First-principles data

Mo3NbSe6Te2 (P3m1, #156), +1.6% equibiaxial strain in (0001) / rev-vdW-DF2 / mean atomic volume: 23 Å³ per atom
Ge3SSe3Te2 (P3m1, #156), -3.6% equibiaxial strain in (0001) / HSE06+D3(BJ) / electronic density of states near the Fermi level (within about 0.2 eV): 0.381 states/eV per atom
CoCdSe2 (P-4m2, #115) / rVV10 (remark: not the ground state; without LO-TO splitting) / highest-frequency Γ mode without LO–TO splitting: 192 cm^-1
Sb3Ga2N5 (I-4m2) / GGA-PBEsol / electronic density of states near the Fermi level (within about 0.2 eV): 0.211 states/eV per atom
ZnSnMg2O4 (P2/m, #10) / r²SCAN (remark: doubtful) / effective mass of electrons: 0.48 m₀
NiPt4RuSi4 (Amm2, #38), with the lattice vectors of RuPt4NiGe4 / GGA-PBEsol / B_0: 150 GPa
Li4YSc3Te8 (C2/m) / HISS+SOC / calculated minimum vertical band gap: 1.264 eV / harmonic average of the effective mass of holes over crystal directions: 0.240 m₀
HgMn5S4Se2 (P3m1, #156), with the lattice vectors of Cd5HgS4Se2 / r²SCAN / total magnetic moment per atom: 2.1 μB/atom
Zr2CrAg (P4/mmm) / MACE-MPA-0 (machine-learned potential) (remark: doubtful: it relaxed to a cell whose proportions differ from the given one's by over 8%; without LO-TO splitting) / highest-frequency Γ mode without LO–TO splitting: 212 cm^-1
C18H10Cl2N2O4 (P21/c, #14), at 4 GPa / r2SCAN+D3(BJ) / unit-cell parameter a: 11.89 Å / cell length b: 3.385 Å / unit-cell parameter c: 17.09 Å / ρ_calc: 2.075 g/cm^3 / average nearest-neighbor distance ⟨d_NN⟩: 1.199 Å / ΔV/V_0: -13.66 %
AlPbMn2 (P4/mmm, #123) / MACE-MPA-0 (machine-learned potential) (remark: doubtful: it relaxed to a cell whose proportions differ from the given one's by over 8%) / G_VRH: 11.54 GPa / modulus of elasticity (Hill average): 32.80 GPa / C11: 73.11 GPa / C12: 63.22 GPa / C13: 63.85 GPa / C33: 103.6 GPa
ordered Sr0.5Ca0.5S0.5Se0.5 (R3m, #160) / HSE / calculated minimum vertical band gap: 3.887 eV
γ-trigermanium tetranitride (Fd-3m, #227), -1.6% equibiaxial strain in (110) / HSE / calculated minimum vertical band gap: 3.471 eV / median energy of optical transitions: 10.06 eV / energy relative to the unstrained structure: 10.20 meV atom⁻¹ / direction-averaged in-plane stress σ_ip (positive for tension): -10.46 GPa
diantimony tritelluride (Sb2Te3), 2D form / r²SCAN / EA: 4.1 eV
Al6P2AsSb3 (P3m1, #156) / r²SCAN / formation energy per atom: -0.4 eV/atom
AlGa2B2P5 (R3m, #160), R3m site ordering, fraction of unlike pairs = 43% / HSE / calculated band-gap energy: 1.5 eV
PbSnLa4O10 (P2/m, #10), +3% [010] uniaxial strain / r2SCAN+rVV10 / mean atomic volume: 14 Å³ per atom
Na5HF4 (C2/m, #12), +0.5% equibiaxial strain in (010) / HSE / mean atomic volume: 13 Å³ per atom
PtPd2Ga (P4/mmm) / GGA-PBEsol / formation energy per atom: -0.5 eV/atom
Cu2BiMnSe4 (I-42m), on the lattice of Cu2InMnSe4 / GGA-PBEsol / total magnetic moment per atom: 0.5 μB/atom
Cu3AgGa5 (I-4m2) / PET-OMAD-S (machine-learned potential) (remark: without LO-TO splitting) / highest-frequency Γ mode without LO–TO splitting: 232 cm^-1
MnCr6Ga6 (Immm) / r²SCAN / unit-cell parameter a: 4.946 Å / cell length b: 8.557 Å / unit-cell parameter c: 8.571 Å / ρ_calc: 7.189 g/cm^3 / average nearest-neighbor distance ⟨d_NN⟩: 2.518 Å
Si5CSn4 (R3m, #160) / DFT-LDA / electronic density of states near the Fermi level (within about 0.2 eV): 0.079 states/eV per atom
Ag3TlHfS4 (P-43m) / BEEF-vdW (remark: without LO-TO splitting) / highest-frequency Γ mode without LO–TO splitting: 373 cm^-1
Sr2Au2InGa5 (C2) / BLYP / mean atomic volume: 25 Å³ per atom
stannous selenide (SnSe) (I4/m, #87), +1.6% equibiaxial strain in (001) / GGA-PBEsol / mean atomic volume: 32 Å³ per atom; vs measured: unstrained SnSe (Fm-3m): volume 27.27 Å³/atom (diffraction)
GeTiO3 (P4mm), at 4 GPa / HSEsol / calculated minimum vertical band gap: 3.982 eV / harmonic average of the effective mass of holes over crystal directions: 0.568 m₀
CuNi2Ca2 (Immm, #71) / DFT-LDA / electronic density of states near the Fermi level (within about 0.2 eV): 0.483 states/eV per atom
SnCuSb2 (I-42d, #122) / GGA-PBEsol / electronic density of states near the Fermi level (within about 0.2 eV): 0.509 states/eV per atom
Pd2Pt2Ba2Sb3 (I-4m2, #119) / PET-MAD-S 1.6 (machine-learned potential) / C44: 25.69 GPa / Poisson's ratio from the Hill-averaged bulk and shear moduli: 0.347 / longitudinal wave speed c_L in a polycrystal: 3.610 km s⁻¹ / v_t (polycrystal): 1.748 km s⁻¹ / θ_D from the mean sound velocity: 198.5 K
lithium orthoantimonate (Li3SbO4) (I4/mmm, #139), with the lattice vectors of Li3UO4 / TM / calculated minimum vertical band gap: 1.975 eV
CdZrSi2O7 (C2) / M08-SO / calculated minimum vertical band gap: 8.533 eV / median energy of optical transitions: 15.46 eV